Relaxed structures from a DFT study of Ni on Nb's site in LiNbO3 (R3c)

They can include metastable forms and reference structures, such as a clean host or a free molecule. Learned potentials proposed many of the starting structures, and made any amorphous part.

A periodic cell (Li16Nb15NiO48, charge -1), relaxed in r2SCAN with forces of up to 0.14 eV/Å left:
80
Lattice="-5.1376 -8.8986 0 -10.2753 0 0 -5.1376 -2.9662 -9.2559" pbc="T T T"
Li -15.415 -11.826 -9.252
Li -12.873 -7.43 -9.253
Li -17.948 -7.427 -9.248
Li -5.141 -2.959 -9.131
Nb -18 -10.393 -8.531
Nb -12.822 -10.39 -8.536
Nb -15.402 -5.9 -8.53
Nb -10.272 -5.932 -8.527
O -14.515 -10.572 -7.665
O -17.3 -8.846 -7.66
O -12.16 -8.832 -7.678
O -14.42 -7.287 -7.661
O -11.952 -6.09 -7.651
O -6.82 -6.123 -7.69
O -11.845 -2.85 -7.674
O -9.362 -10.645 -7.562
O -9.306 -7.308 -7.643
O -9.569 -4.405 -7.645
O -6.651 -2.775 -7.555
O -14.824 -4.371 -7.545
Li -10.298 -9.01 -6.872
Li -15.408 -8.902 -6.941
Li -12.924 -4.371 -6.871
Li -7.593 -4.421 -6.879
Ni -5.135 -2.963 -6.36
Nb -12.845 -7.415 -6.234
Nb -7.7 -7.414 -6.235
Nb -10.272 -2.962 -6.231
O -10.871 -10.389 -5.361
O -16.11 -10.321 -5.356
O -13.832 -8.793 -5.358
O -11.169 -7.623 -5.363
O -8.36 -5.857 -5.372
O -11.288 -4.319 -5.368
O -6.114 -4.215 -5.356
O -13.837 -3.186 -5.357
O -8.658 -8.766 -5.324
O -16.295 -7.58 -5.35
O -13.537 -5.91 -5.325
O -8.627 -3.116 -5.315
Li -5.133 -5.86 -4.676
Li -7.644 -1.514 -4.683
Li -2.622 -1.511 -4.677
Li -10.27 -5.933 -4.571
Nb -10.295 -9.001 -3.981
Nb -12.915 -4.371 -3.986
Nb -7.601 -4.417 -3.98
Nb -15.409 -8.896 -3.911
O -11.98 -9.1 -3.06
O -9.64 -7.407 -3.054
O -6.686 -5.826 -3.058
O -9.324 -4.657 -3.057
O -12.159 -2.877 -3.058
O -6.809 -9.059 -3.022
O -14.71 -7.375 -3.013
O -11.869 -5.748 -3.05
O -4.241 -4.638 -2.993
O -7.025 -2.911 -2.985
O -9.305 -1.369 -3.017
O -4.144 -1.365 -2.989
Li -12.811 -7.377 -2.316
Li -7.755 -7.409 -2.32
Li -10.251 -3.013 -2.32
Li -5.133 -2.97 -2.295
Nb -10.279 -5.924 -1.668
Nb -5.154 -5.936 -1.602
Nb -7.703 -1.458 -1.603
Nb -2.552 -1.493 -1.601
O -8.37 -8.871 -0.677
O -13.551 -8.838 -0.701
O -11.3 -7.273 -0.733
O -6.129 -7.314 -0.71
O -13.777 -6.114 -0.665
O -8.615 -6.149 -0.719
O -10.924 -4.382 -0.727
O -5.836 -4.397 -0.714
O -3.549 -2.854 -0.713
O -8.69 -2.814 -0.679
O -11.156 -1.643 -0.699
O -6.034 -1.646 -0.706

A periodic cell (Li16Nb15NiO48, charge -1, atomic moments summing to 1.9 μB), relaxed in r2SCAN with forces of up to 0.20 eV/Å left:
80
Lattice="-5.1376 -8.8986 0 -10.2753 0 0 -5.1376 -2.9662 -9.2559" pbc="T T T"
Li -17.944 -7.417 -9.252
Li -5.136 -2.937 -9.122
Nb -18.011 -10.374 -8.545
Nb -12.821 -10.401 -8.533
Nb -15.401 -5.88 -8.521
Nb -10.273 -5.935 -8.538
O -14.529 -10.557 -7.68
O -9.372 -10.575 -7.662
O -17.291 -8.827 -7.681
O -12.163 -8.83 -7.689
O -14.424 -7.283 -7.665
O -9.306 -7.308 -7.655
O -11.952 -6.091 -7.66
O -6.82 -6.108 -7.688
O -9.574 -4.401 -7.661
O -11.854 -2.841 -7.682
O -6.688 -2.799 -7.608
O -14.807 -4.377 -7.517
Li -10.299 -9.016 -6.898
Li -15.416 -8.893 -6.949
Li -12.901 -4.392 -6.893
Li -7.626 -4.416 -6.904
Nb -10.279 -2.954 -6.253
Ni -5.116 -2.994 -6.29
Nb -12.85 -7.421 -6.245
Nb -7.702 -7.416 -6.243
O -10.869 -10.414 -5.359
O -16.113 -10.321 -5.361
O -13.835 -8.8 -5.366
O -16.298 -7.584 -5.357
O -11.173 -7.642 -5.375
O -8.388 -5.877 -5.373
O -11.294 -4.314 -5.383
O -13.792 -3.141 -5.356
O -8.657 -8.776 -5.337
O -13.53 -5.906 -5.342
O -6.157 -4.283 -5.344
O -8.629 -3.127 -5.339
Li -5.141 -5.886 -4.687
Li -7.642 -1.525 -4.7
Li -2.601 -1.5 -4.657
Li -10.282 -5.945 -4.588
Nb -10.282 -8.995 -3.98
Nb -12.883 -4.394 -3.971
Nb -7.642 -4.435 -3.963
Nb -15.408 -8.901 -3.921
O -11.974 -9.108 -3.072
O -9.635 -7.411 -3.069
O -11.872 -5.768 -3.073
O -9.368 -4.654 -3.076
O -4.27 -4.616 -3.063
O -6.808 -9.068 -3.034
O -14.713 -7.369 -3.036
O -6.714 -5.834 -3.045
O -12.146 -2.9 -3.037
O -7.033 -2.923 -2.998
O -9.309 -1.372 -3.024
O -4.134 -1.377 -3.006
Li -12.808 -7.389 -2.335
Li -7.755 -7.416 -2.325
Li -10.254 -3.008 -2.311
Li -5.139 -2.965 -2.301
Nb -10.27 -5.922 -1.644
Nb -5.15 -5.937 -1.619
Nb -7.703 -1.459 -1.613
Nb -2.551 -1.487 -1.602
O -11.287 -7.281 -0.766
O -8.382 -8.853 -0.71
O -13.545 -8.835 -0.723
O -6.121 -7.296 -0.718
O -13.748 -6.091 -0.728
O -8.604 -6.131 -0.746
O -10.929 -4.382 -0.726
O -5.823 -4.392 -0.732
O -8.696 -2.81 -0.683
O -3.546 -2.849 -0.718
O -11.158 -1.629 -0.69
O -6.035 -1.649 -0.718
Li -10.284 -8.86 -0.009
Li -7.727 -4.46 -0.003

A periodic cell (Li16Nb15NiO48, charge +1), relaxed in r2SCAN with forces of up to 0.72 eV/Å left:
80
Lattice="-5.1376 -8.8986 0 -10.2753 0 0 -5.1376 -2.9662 -9.2559" pbc="T T T"
Li -17.982 -7.449 -9.238
Li -12.81 -7.382 -9.238
Nb -18.036 -10.402 -8.555
Nb -15.417 -5.929 -8.558
Nb -10.245 -5.933 -8.557
Nb -12.825 -10.399 -8.524
O -9.462 -10.678 -7.681
O -14.532 -10.565 -7.675
O -17.342 -8.87 -7.659
O -14.405 -7.29 -7.662
O -9.283 -7.311 -7.674
O -11.935 -6.164 -7.679
O -6.812 -6.147 -7.694
O -11.892 -2.86 -7.694
O -6.718 -2.907 -7.665
O -12.127 -8.903 -7.59
O -14.746 -4.391 -7.63
O -9.62 -4.402 -7.637
Li -12.809 -4.525 -7.056
Li -10.209 -8.923 -6.986
Li -15.431 -8.896 -6.946
Li -7.683 -4.475 -6.923
Ni -5.24 -3.081 -6.576
Nb -7.698 -7.418 -6.251
Nb -10.312 -2.918 -6.253
Nb -12.849 -7.418 -6.239
O -6.192 -4.325 -5.506
O -16.122 -10.281 -5.376
O -13.836 -8.774 -5.353
O -16.304 -7.576 -5.357
O -8.412 -5.877 -5.394
O -13.511 -5.82 -5.377
O -11.44 -4.23 -5.385
O -8.712 -8.767 -5.342
O -11.169 -7.679 -5.336
O -8.684 -3.126 -5.322
O -4.05 -2.698 -5.225
O -5.297 -1.931 -5.153
Li -5.141 -5.839 -4.724
Li -7.667 -10.292 -4.579
Li -10.234 -5.856 -4.643
Li -7.882 -1.503 -4.487
Nb -7.622 -4.44 -4.02
Nb -15.411 -8.858 -3.913
Nb -10.189 -8.822 -3.873
Nb -12.819 -4.541 -3.864
O -11.918 -9.148 -3.131
O -6.684 -5.817 -3.091
O -9.353 -4.682 -3.076
O -4.256 -4.63 -3.057
O -12.214 -2.905 -3.099
O -7.045 -2.915 -3.052
O -9.282 -1.353 -3.057
O -6.805 -9.075 -3.033
O -14.695 -7.357 -3.026
O -9.536 -7.352 -2.968
O -11.846 -5.853 -3.014
O -4.124 -1.303 -2.954
Li -10.255 -2.977 -2.388
Li -5.129 -2.959 -2.361
Li -12.819 -7.474 -2.265
Li -7.638 -7.405 -2.284
Nb -10.207 -5.886 -1.561
Nb -5.154 -5.918 -1.623
Nb -7.686 -1.502 -1.621
Nb -2.559 -1.493 -1.591
O -13.5 -8.825 -0.783
O -8.365 -8.857 -0.681
O -11.26 -7.253 -0.723
O -6.158 -7.284 -0.739
O -13.775 -6.119 -0.694
O -8.569 -6.08 -0.652
O -10.964 -4.369 -0.736
O -5.826 -4.382 -0.747
O -3.537 -2.864 -0.711
O -8.68 -2.834 -0.7
O -11.136 -1.67 -0.744
O -6.021 -1.66 -0.728
Li -15.403 -8.891 -0.053
Li -10.287 -8.873 -0.008

A periodic cell (Li16Nb15NiO48, charge +1, atomic moments summing to 1.7 μB), relaxed in r2SCAN with forces of up to 0.19 eV/Å left:
80
Lattice="-5.1376 -8.8986 0 -10.2753 0 0 -5.1376 -2.9662 -9.2559" pbc="T T T"
Li -15.407 -11.855 -9.253
Li -17.976 -7.425 -9.249
Li -12.834 -7.397 -9.243
Li -5.122 -2.959 -9.217
Nb -10.256 -5.924 -8.559
Nb -18.029 -10.388 -8.53
Nb -12.819 -10.409 -8.533
Nb -15.414 -5.884 -8.522
O -14.517 -10.577 -7.673
O -17.319 -8.852 -7.662
O -14.412 -7.271 -7.661
O -9.272 -7.286 -7.673
O -11.935 -6.155 -7.675
O -6.807 -6.116 -7.677
O -9.607 -4.389 -7.659
O -11.905 -2.853 -7.656
O -9.435 -10.618 -7.603
O -12.14 -8.89 -7.631
O -14.774 -4.338 -7.563
O -6.668 -2.869 -7.598
Li -10.238 -8.892 -6.964
Li -12.835 -4.516 -6.991
Li -15.418 -8.893 -6.947
Li -7.689 -4.449 -6.899
Ni -5.196 -2.988 -6.442
Nb -12.859 -7.426 -6.245
Nb -7.695 -7.416 -6.24
Nb -10.298 -2.932 -6.249
O -11.014 -10.547 -5.398
O -16.119 -10.303 -5.366
O -13.848 -8.786 -5.366
O -8.725 -8.778 -5.367
O -11.166 -7.679 -5.362
O -16.306 -7.58 -5.354
O -13.502 -5.87 -5.361
O -8.366 -5.863 -5.376
O -11.373 -4.287 -5.388
O -6.135 -4.252 -5.418
O -13.993 -3.044 -5.355
O -8.672 -3.145 -5.323
Li -5.122 -5.849 -4.69
Li -7.726 -10.339 -4.633
Li -10.247 -5.918 -4.637
Li -7.757 -1.511 -4.624
Nb -7.648 -4.42 -3.968
Nb -15.412 -8.877 -3.914
Nb -10.228 -8.847 -3.902
Nb -12.808 -4.516 -3.896
O -11.929 -9.091 -3.077
O -6.682 -5.8 -3.07
O -4.227 -4.623 -3.053
O -12.167 -2.919 -3.078
O -4.146 -1.392 -3.08
O -6.821 -9.074 -3.044
O -14.709 -7.354 -3.038
O -9.559 -7.372 -3.001
O -11.829 -5.839 -3.02
O -9.333 -4.656 -3.036
O -7.021 -2.879 -3.049
O -9.292 -1.347 -3.029
Li -12.829 -7.433 -2.278
Li -7.667 -7.404 -2.297
Li -10.247 -2.976 -2.322
Li -5.138 -2.972 -2.33
Nb -10.239 -5.905 -1.557
Nb -5.151 -5.93 -1.62
Nb -7.695 -1.472 -1.613
Nb -2.555 -1.495 -1.621
O -8.361 -8.866 -0.704
O -13.513 -8.821 -0.735
O -11.253 -7.265 -0.695
O -6.129 -7.298 -0.719
O -13.763 -6.122 -0.693
O -8.572 -6.115 -0.672
O -10.943 -4.375 -0.707
O -5.821 -4.39 -0.742
O -8.696 -2.805 -0.686
O -3.553 -2.85 -0.74
O -11.163 -1.665 -0.718
O -6.028 -1.653 -0.724

A periodic cell (Li16Nb15NiO48, charge +3), relaxed in r2SCAN with forces of up to 0.25 eV/Å left:
80
Lattice="-5.1376 -8.8986 0 -10.2753 0 0 -5.1376 -2.9662 -9.2559" pbc="T T T"
Li -12.802 -7.366 -9.246
Li -10.265 -2.966 -9.235
Nb -15.395 -5.954 -8.581
Nb -10.251 -5.919 -8.573
Nb -18.073 -10.412 -8.54
Nb -12.83 -10.376 -8.538
O -9.499 -10.664 -7.671
O -14.516 -10.573 -7.661
O -17.364 -8.856 -7.654
O -14.398 -7.287 -7.658
O -9.257 -7.274 -7.665
O -11.929 -6.2 -7.682
O -14.678 -4.381 -7.693
O -6.68 -2.957 -7.734
O -12.109 -8.937 -7.555
O -6.78 -6.09 -7.625
O -9.654 -4.385 -7.645
O -11.924 -2.832 -7.633
Li -10.217 -8.871 -7.018
Li -12.772 -4.547 -7.042
Li -15.419 -8.896 -6.943
Li -7.76 -4.451 -6.937
Ni -5.231 -3.16 -6.682
Nb -12.846 -7.413 -6.223
Nb -7.701 -7.439 -6.244
Nb -10.301 -2.906 -6.244
O -6.098 -4.371 -5.619
O -16.115 -10.292 -5.356
O -13.849 -8.771 -5.358
O -8.376 -5.853 -5.378
O -13.488 -5.809 -5.378
O -11.403 -4.254 -5.367
O -8.634 -3.141 -5.351
O -8.764 -8.79 -5.346
O -11.169 -7.669 -5.312
O -16.32 -7.593 -5.349
O -4.105 -2.718 -5.275
O -5.296 -2.132 -5.104
Li -15.393 -5.869 -4.717
Li -10.259 -5.886 -4.727
Li -7.641 -10.268 -4.504
Li -7.877 -1.488 -4.513
Nb -15.403 -8.854 -3.901
Nb -12.761 -4.558 -3.853
Nb -7.761 -4.441 -3.942
Nb -10.182 -8.772 -3.83
O -11.912 -9.142 -3.127
O -6.697 -5.776 -3.108
O -4.263 -4.595 -3.133
O -12.217 -2.903 -3.102
O -7.021 -2.895 -3.088
O -6.801 -9.076 -3.03
O -14.703 -7.331 -3.041
O -11.832 -5.866 -2.965
O -9.384 -4.624 -3.019
O -9.27 -1.344 -3.049
O -4.118 -1.296 -2.974
O -9.52 -7.301 -2.944
Li -10.298 -2.908 -2.362
Li -5.128 -2.949 -2.36
Li -12.857 -7.477 -2.278
Li -7.611 -7.406 -2.301
Nb -5.157 -5.905 -1.643
Nb -7.682 -1.491 -1.623
Nb -2.563 -1.487 -1.578
Nb -10.252 -5.933 -1.498
O -13.494 -8.819 -0.774
O -6.165 -7.257 -0.761
O -5.816 -4.366 -0.761
O -11.134 -1.697 -0.759
O -8.36 -8.853 -0.674
O -11.254 -7.284 -0.667
O -13.779 -6.119 -0.707
O -10.984 -4.383 -0.69
O -3.544 -2.864 -0.715
O -8.673 -2.839 -0.708
O -6.02 -1.65 -0.725
O -8.579 -6.075 -0.621
Li -15.427 -8.896 -0.133
Li -2.607 -4.488 0

A periodic cell (Li16Nb15NiO48, charge -2, atomic moments summing to 1 μB), relaxed in r2SCAN with forces of up to 0.25 eV/Å left:
80
Lattice="-5.1376 -8.8986 0 -10.2753 0 0 -5.1376 -2.9662 -9.2559" pbc="T T T"
Li -5.114 -2.937 -9.087
Nb -17.973 -10.36 -8.561
Nb -12.816 -10.392 -8.535
Nb -15.405 -5.892 -8.529
Nb -10.272 -5.929 -8.531
O -14.512 -10.565 -7.669
O -9.326 -10.54 -7.689
O -17.27 -8.814 -7.683
O -12.163 -8.822 -7.686
O -14.42 -7.284 -7.665
O -9.304 -7.31 -7.658
O -11.951 -6.084 -7.653
O -6.825 -6.111 -7.687
O -9.561 -4.405 -7.652
O -11.828 -2.842 -7.692
O -14.81 -4.366 -7.569
O -6.658 -2.767 -7.563
Li -15.408 -8.897 -6.957
Li -10.289 -9.033 -6.907
Li -7.578 -4.408 -6.88
Li -12.935 -4.343 -6.898
Ni -5.133 -2.964 -6.359
Nb -12.848 -7.412 -6.238
Nb -7.71 -7.414 -6.239
Nb -10.282 -2.966 -6.243
O -10.864 -10.367 -5.357
O -16.113 -10.32 -5.363
O -13.834 -8.798 -5.365
O -11.176 -7.613 -5.367
O -8.421 -5.903 -5.36
O -11.297 -4.319 -5.379
O -13.815 -3.19 -5.355
O -8.656 -8.787 -5.343
O -16.303 -7.586 -5.35
O -13.552 -5.915 -5.333
O -6.21 -4.349 -5.321
O -8.639 -3.124 -5.322
Li -5.156 -5.884 -4.673
Li -7.635 -1.527 -4.708
Li -2.623 -1.525 -4.701
Li -10.292 -5.932 -4.567
Nb -10.298 -9.012 -3.993
Nb -12.935 -4.363 -3.993
Nb -7.572 -4.447 -3.998
Nb -15.414 -8.9 -3.92
O -11.983 -9.105 -3.067
O -9.637 -7.41 -3.07
O -11.885 -5.75 -3.072
O -9.369 -4.673 -3.076
O -6.81 -9.061 -3.025
O -14.714 -7.378 -3.029
O -6.716 -5.852 -3.004
O -4.273 -4.633 -3.017
O -12.158 -2.882 -3.049
O -7.032 -2.916 -2.992
O -9.315 -1.373 -3.02
O -4.141 -1.37 -2.992
Li -12.793 -7.37 -2.334
Li -7.775 -7.41 -2.316
Li -10.253 -3.039 -2.334
Li -5.144 -2.97 -2.295
Nb -10.264 -5.903 -1.702
Nb -5.151 -5.94 -1.605
Nb -7.704 -1.466 -1.615
Nb -2.551 -1.491 -1.606
O -11.286 -7.276 -0.788
O -8.371 -8.863 -0.688
O -13.533 -8.843 -0.72
O -6.111 -7.314 -0.697
O -13.74 -6.091 -0.733
O -8.611 -6.148 -0.733
O -10.925 -4.373 -0.737
O -5.828 -4.396 -0.713
O -3.549 -2.852 -0.718
O -8.694 -2.817 -0.685
O -6.03 -1.655 -0.716
O -11.16 -1.633 -0.695
Li -10.287 -8.845 -0.022
Li -12.794 -4.456 -0.012
Li -7.739 -4.473 -0.016

A periodic cell (Li16Nb15NiO48, charge -2, atomic moments summing to 2.9 μB), relaxed in r2SCAN with forces of up to 0.14 eV/Å left:
80
Lattice="-5.1376 -8.8986 0 -10.2753 0 0 -5.1376 -2.9662 -9.2559" pbc="T T T"
Li -5.124 -2.949 -9.082
Nb -17.991 -10.373 -8.545
Nb -12.83 -10.403 -8.535
Nb -15.405 -5.905 -8.534
Nb -10.27 -5.928 -8.532
O -14.529 -10.563 -7.675
O -17.281 -8.827 -7.674
O -12.164 -8.831 -7.681
O -14.423 -7.303 -7.67
O -9.307 -7.311 -7.658
O -11.954 -6.088 -7.659
O -6.828 -6.12 -7.686
O -9.563 -4.406 -7.653
O -11.835 -2.848 -7.688
O -9.34 -10.562 -7.647
O -14.77 -4.4 -7.635
O -6.703 -2.806 -7.631
Li -15.412 -8.9 -6.953
Li -10.291 -9.018 -6.905
Li -12.923 -4.364 -6.904
Li -7.579 -4.417 -6.891
Ni -5.124 -2.946 -6.268
Nb -12.846 -7.414 -6.241
Nb -7.711 -7.414 -6.238
Nb -10.279 -2.968 -6.239
O -16.109 -10.319 -5.36
O -13.835 -8.791 -5.359
O -11.177 -7.595 -5.362
O -8.404 -5.889 -5.365
O -11.274 -4.327 -5.374
O -10.924 -10.32 -5.342
O -8.664 -8.783 -5.345
O -16.302 -7.583 -5.349
O -13.55 -5.906 -5.344
O -6.181 -4.316 -5.325
O -13.75 -3.184 -5.348
O -8.628 -3.116 -5.329
Li -5.148 -5.878 -4.682
Li -12.883 -1.517 -4.695
Li -7.657 -1.505 -4.678
Li -10.271 -5.927 -4.568
Nb -10.309 -8.988 -3.977
Nb -12.909 -4.382 -3.974
Nb -7.585 -4.436 -3.992
Nb -15.412 -8.896 -3.92
O -9.62 -7.396 -3.077
O -11.866 -5.776 -3.083
O -9.357 -4.66 -3.082
O -11.978 -9.083 -3.036
O -6.813 -9.063 -3.034
O -14.713 -7.373 -3.026
O -6.71 -5.841 -3.017
O -4.262 -4.629 -3.019
O -12.151 -2.893 -3.037
O -7.026 -2.904 -3.002
O -9.309 -1.369 -3.023
O -4.147 -1.385 -3.024
Li -12.797 -7.369 -2.313
Li -7.765 -7.407 -2.325
Li -10.248 -3.032 -2.338
Li -5.144 -2.969 -2.293
Nb -10.265 -5.912 -1.689
Nb -5.153 -5.943 -1.603
Nb -7.711 -1.469 -1.606
Nb -2.558 -1.486 -1.609
O -11.289 -7.273 -0.774
O -8.605 -6.137 -0.752
O -10.938 -4.381 -0.758
O -8.396 -8.852 -0.721
O -13.546 -8.847 -0.707
O -6.112 -7.314 -0.705
O -13.748 -6.098 -0.719
O -5.829 -4.396 -0.718
O -8.694 -2.84 -0.713
O -3.557 -2.85 -0.721
O -6.034 -1.656 -0.714
O -11.175 -1.641 -0.703
Li -10.296 -8.846 -0.022
Li -12.8 -4.455 -0.007
Li -7.735 -4.478 -0.011

A periodic cell (Li16Nb15NiO48, atomic moments summing to 0.8 μB), relaxed in r2SCAN with forces of up to 0.64 eV/Å left:
80
Lattice="-5.1376 -8.8986 0 -10.2753 0 0 -5.1376 -2.9662 -9.2559" pbc="T T T"
Li -15.41 -11.85 -9.241
Li -17.944 -7.423 -9.246
Li -12.847 -7.403 -9.243
Li -5.128 -2.963 -9.157
Nb -18.021 -10.378 -8.522
Nb -12.814 -10.386 -8.515
Nb -15.403 -5.88 -8.516
Nb -10.256 -5.934 -8.531
O -14.518 -10.571 -7.659
O -17.306 -8.841 -7.657
O -12.165 -8.839 -7.657
O -14.417 -7.272 -7.653
O -11.945 -6.122 -7.666
O -6.816 -6.12 -7.689
O -9.4 -10.623 -7.58
O -9.294 -7.302 -7.644
O -9.595 -4.394 -7.635
O -11.89 -2.844 -7.641
O -6.664 -2.816 -7.562
O -14.793 -4.351 -7.545
Li -12.879 -4.467 -6.953
Li -10.295 -8.981 -6.878
Li -15.413 -8.884 -6.935
Li -7.631 -4.438 -6.882
Ni -5.202 -2.926 -6.383
Nb -12.851 -7.404 -6.229
Nb -7.693 -7.41 -6.226
Nb -10.285 -2.935 -6.236
O -10.939 -10.354 -5.398
O -16.11 -10.301 -5.356
O -13.837 -8.774 -5.354
O -13.526 -5.844 -5.358
O -8.353 -5.849 -5.377
O -11.371 -4.281 -5.37
O -6.144 -4.204 -5.382
O -8.675 -8.758 -5.328
O -16.292 -7.571 -5.345
O -11.183 -7.611 -5.346
O -8.663 -3.118 -5.302
O -3.725 -3.023 -5.337
Li -5.138 -5.833 -4.705
Li -7.662 -1.503 -4.68
Li -7.716 -10.343 -4.631
Li -10.235 -5.943 -4.594
Nb -10.289 -8.978 -3.965
Nb -7.628 -4.408 -3.963
Nb -15.396 -8.882 -3.903
Nb -12.813 -4.519 -3.878
O -6.684 -5.809 -3.056
O -9.339 -4.671 -3.058
O -12.168 -2.918 -3.069
O -11.964 -9.102 -3.049
O -6.802 -9.074 -3.023
O -14.702 -7.355 -3.021
O -9.623 -7.412 -3.036
O -11.861 -5.84 -3.008
O -4.239 -4.61 -3.047
O -7.029 -2.902 -2.988
O -9.3 -1.356 -3.012
O -4.131 -1.388 -3.026
Li -12.825 -7.439 -2.27
Li -7.722 -7.417 -2.341
Li -10.246 -3.006 -2.314
Li -5.136 -2.966 -2.293
Nb -10.235 -5.947 -1.597
Nb -5.156 -5.936 -1.608
Nb -7.698 -1.464 -1.592
Nb -2.558 -1.485 -1.599
O -8.36 -8.864 -0.679
O -13.537 -8.83 -0.702
O -11.271 -7.282 -0.697
O -6.121 -7.298 -0.697
O -13.764 -6.113 -0.686
O -8.57 -6.133 -0.698
O -10.916 -4.4 -0.726
O -5.818 -4.39 -0.728
O -8.698 -2.813 -0.678
O -3.551 -2.85 -0.717
O -11.162 -1.661 -0.705
O -6.032 -1.65 -0.701

A periodic cell (Li16Nb15NiO48, atomic moments summing to 2.7 μB), relaxed in r2SCAN with forces of up to 0.24 eV/Å left:
80
Lattice="-5.1376 -8.8986 0 -10.2753 0 0 -5.1376 -2.9662 -9.2559" pbc="T T T"
Li -15.41 -11.846 -9.254
Li -17.958 -7.413 -9.245
Li -12.847 -7.414 -9.236
Li -5.096 -2.94 -9.113
Nb -18.004 -10.364 -8.539
Nb -12.796 -10.413 -8.502
Nb -15.397 -5.876 -8.508
Nb -10.272 -5.928 -8.54
O -14.504 -10.564 -7.656
O -9.365 -10.534 -7.694
O -17.283 -8.817 -7.671
O -12.146 -8.844 -7.659
O -14.411 -7.277 -7.658
O -9.283 -7.294 -7.663
O -11.945 -6.11 -7.655
O -6.807 -6.096 -7.651
O -9.587 -4.394 -7.66
O -11.853 -2.84 -7.672
O -14.784 -4.355 -7.544
O -6.666 -2.812 -7.529
Li -10.26 -8.954 -6.943
Li -15.406 -8.889 -6.945
Li -12.89 -4.407 -6.915
Li -7.682 -4.432 -6.894
Ni -5.185 -3.022 -6.256
Nb -10.29 -2.946 -6.251
Nb -12.852 -7.422 -6.233
Nb -7.697 -7.423 -6.244
O -10.892 -10.465 -5.363
O -16.114 -10.317 -5.353
O -13.841 -8.792 -5.361
O -8.703 -8.787 -5.352
O -11.167 -7.657 -5.357
O -8.39 -5.882 -5.355
O -11.339 -4.296 -5.378
O -16.31 -7.595 -5.343
O -13.522 -5.895 -5.339
O -6.141 -4.348 -5.327
O -8.634 -3.162 -5.342
O -13.9 -3.116 -5.35
Li -7.7 -1.522 -4.681
Li -2.618 -1.494 -4.652
Li -15.399 -5.927 -4.638
Li -10.289 -5.933 -4.603
Nb -15.414 -8.904 -3.91
Nb -10.232 -8.892 -3.91
Nb -7.687 -4.466 -3.934
Nb -12.853 -4.445 -3.938
O -11.944 -9.11 -3.087
O -4.279 -4.619 -3.08
O -12.174 -2.897 -3.056
O -7.015 -2.907 -3.061
O -6.812 -9.071 -3.024
O -14.725 -7.36 -3.038
O -9.595 -7.358 -3.03
O -11.869 -5.781 -3.04
O -6.73 -5.832 -3.015
O -9.384 -4.638 -3.042
O -9.296 -1.371 -3.027
O -4.139 -1.351 -3
Li -12.822 -7.411 -2.314
Li -7.711 -7.42 -2.275
Li -10.269 -2.983 -2.298
Li -5.136 -2.965 -2.314
Nb -10.256 -5.902 -1.572
Nb -5.143 -5.938 -1.604
Nb -7.698 -1.47 -1.617
Nb -2.546 -1.489 -1.59
O -11.258 -7.286 -0.752
O -8.355 -8.851 -0.681
O -13.508 -8.831 -0.737
O -6.115 -7.299 -0.69
O -13.731 -6.095 -0.744
O -8.595 -6.117 -0.691
O -10.947 -4.37 -0.704
O -5.816 -4.392 -0.728
O -8.69 -2.813 -0.686
O -3.541 -2.848 -0.718
O -6.025 -1.665 -0.733
O -11.148 -1.641 -0.692

A periodic cell (Li16Nb15NiO48, atomic moments summing to 4.5 μB), relaxed in r2SCAN with forces of up to 0.24 eV/Å left:
80
Lattice="-5.1376 -8.8986 0 -10.2753 0 0 -5.1376 -2.9662 -9.2559" pbc="T T T"
Li -15.424 -11.851 -9.241
Li -17.967 -7.407 -9.241
Li -12.841 -7.429 -9.24
Li -5.133 -2.963 -9.085
Nb -10.271 -5.927 -8.556
Nb -18.032 -10.377 -8.514
Nb -12.813 -10.422 -8.513
Nb -15.381 -5.887 -8.517
O -14.53 -10.572 -7.66
O -17.294 -8.828 -7.657
O -14.41 -7.302 -7.656
O -9.268 -7.275 -7.666
O -11.94 -6.141 -7.671
O -9.611 -4.39 -7.665
O -9.39 -10.545 -7.646
O -12.135 -8.867 -7.637
O -6.799 -6.084 -7.639
O -14.71 -4.397 -7.636
O -11.886 -2.85 -7.639
O -6.722 -2.855 -7.632
Li -15.41 -8.9 -6.951
Li -10.234 -8.897 -6.968
Li -12.857 -4.485 -6.963
Li -7.715 -4.415 -6.951
Ni -5.136 -2.977 -6.3
Nb -12.854 -7.437 -6.245
Nb -7.681 -7.408 -6.245
Nb -10.294 -2.939 -6.245
O -8.713 -8.747 -5.359
O -11.165 -7.652 -5.354
O -13.494 -5.878 -5.362
O -8.346 -5.84 -5.364
O -11.325 -4.307 -5.367
O -11.005 -10.455 -5.3
O -16.101 -10.314 -5.346
O -13.843 -8.786 -5.344
O -16.301 -7.593 -5.335
O -6.01 -4.313 -5.31
O -8.628 -3.17 -5.349
O -13.82 -3.042 -5.3
Li -7.716 -10.328 -4.62
Li -15.358 -5.943 -4.625
Li -10.271 -5.926 -4.629
Li -7.749 -1.516 -4.619
Nb -15.411 -8.894 -3.903
Nb -10.253 -8.861 -3.907
Nb -12.819 -4.473 -3.908
Nb -7.74 -4.452 -3.906
O -4.255 -4.631 -3.076
O -7.011 -2.905 -3.07
O -4.146 -1.374 -3.067
O -11.94 -9.086 -3.042
O -6.819 -9.078 -3.039
O -14.719 -7.358 -3.033
O -9.569 -7.347 -3.028
O -11.851 -5.829 -3.027
O -6.72 -5.803 -3.034
O -9.402 -4.623 -3.034
O -12.163 -2.917 -3.037
O -9.287 -1.368 -3.032
Li -12.832 -7.421 -2.269
Li -7.703 -7.409 -2.269
Li -10.28 -2.972 -2.274
Li -5.134 -2.97 -2.33
Nb -10.275 -5.93 -1.554
Nb -5.147 -5.932 -1.606
Nb -7.705 -1.469 -1.607
Nb -2.56 -1.484 -1.605
O -13.522 -8.84 -0.718
O -8.389 -8.849 -0.723
O -11.268 -7.303 -0.716
O -6.132 -7.289 -0.715
O -13.745 -6.104 -0.719
O -8.597 -6.105 -0.703
O -10.968 -4.39 -0.712
O -5.819 -4.389 -0.736
O -8.693 -2.842 -0.725
O -3.565 -2.847 -0.738
O -11.174 -1.661 -0.706
O -6.034 -1.66 -0.724
